Computed values

C1 Ge4 Si14 Sn1 in P1, no. 1; r2SCAN; mean atomic volume 19.9 Å^3/atom
In1 P2 Tl1 (11-20) in R3m, no. 160, film 4.3 angstroms in thickness; SevenNet-l3i5 (machine-learned potential); surface energy γ 0.36 J/m²
ordered InSe0.5S0.5 in R3m, no. 160; LDA; hole effective mass (harmonic mean over directions) 0.149 m_e
chalcopyrite magnesium silicon nitride; HSEsol; computed maximum bandgap in the neighbourhood of the Fermi energy 4.666 eV; computed energy of the lowest unoccupied state relative to the highest occupied state 4.666 eV [observed: MgSiN2 (wurtzite-type superstructure, orthorhombic, Pna21): band gap 5.6 eV (powder, X-ray absorption and emission spectroscopy)]
Cd3 Hg3 Mg2 Se8 in P222, no. 16, neutral mercury vacancy defect (VHg) (site 1 of 2), pure-element reservoirs, 32-atom supercell; PBE; E_form 2.47 eV
Cu1 O4 Sn3 in P4mm, no. 99, neutral copper vacancy defect (VCu), 32 atoms/cell; PBE+D3(BJ)+U; electronic DOS in a window of about ±0.4 eV centered on the Fermi energy 0.225 states/eV per atom
ordered Sn0.5Si0.5O2 (110) in I41/amd, no. 141, film 4.6 angstroms in thickness; revPBE+D3(BJ); E_vac − E_VBM 7.90 eV
InGaAl2O6 in R3, neutral In-on-Ga antisite, 40-atom cell, from the pure elements; PET-OMat-S (machine-learned potential); E_form 0.97 eV
Ge1 Si1 Ti1 (010) in Fdd2, no. 43, film 4.3 angstroms in thickness; PET-MAD-S 1.6 (machine-learned potential); surface energy γ 1.68 J/m²
InAlS3 in R-3; SevenNet-0 (machine-learned potential); formation energy -0.76 eV atom⁻¹
rock-salt SrTe in Fm-3m, (110) surface, 4.7 Å film; PBE; surface energy γ 0.51 J/m²
ZrSe3 (zirconium triselenide), selenium-site phosphorus (PSe) (4-fold site) in a sheet, sublattice concentration 1/24; r²SCAN+rVV10; E_vac − EF 5.65 eV
monoclinic zirconia (001) in P21/c, no. 14, film 10.3 angstroms in thickness; LDA; E_vac − E_VBM 7.33 eV
wurtzite boron nitride; HSEsol; computed band-gap energy 6.44 eV [observed: BN (hexagonal, P63/mmc): band gap 5.9 eV]
low cristobalite (silica); rigid-ion Morse (force field); B0 17 GPa [observed: bulk modulus 16.4 GPa (α-cristobalite, 298 K, adiabatic, Voigt-Reuss-Hill average)]
ordered Si0.5Ge0.5 (001) in C2/m, no. 12, hydrogen-terminated film, 6.7 Å thick; r2SCAN (remark: doubtful: it includes the strain energy of another functional's geometry); γ (relative to bulk and molecular H2) 0.347 J/m²